{"compound": "Cu2O", "space_group": "Pn-3m", "method": "DFT-PBEsol", "hole mass (harmonic mean over directions) [m_e]": 0.346, "shear modulus (Hill average) [GPa]": 5.62, "Young's modulus (Hill average) [GPa]": 16.63, "elastic constant C11 [GPa]": 140.0, "elastic constant C12 [GPa]": 125.0, "measured": "hole mass 0.66 m_e (cuprite, cyclotron resonance), shear modulus 10.35 GPa (Cu2O type, Hill average from single-crystal elastic constants, ultrasonic pulse), Young's modulus 30.12 GPa (cuprite, 293 K), C11 126.1 GPa (cuprite, 293 K), C12 105 GPa"}
{"compound": "AlB2 (aluminum diboride)", "space_group": "P6/mmm", "system": "-3% biaxial strain in the (0001) plane", "method": "DFT-PBE", "lowest optical phonon at the zone centre (negative if imaginary) [cm⁻¹]": 323.1}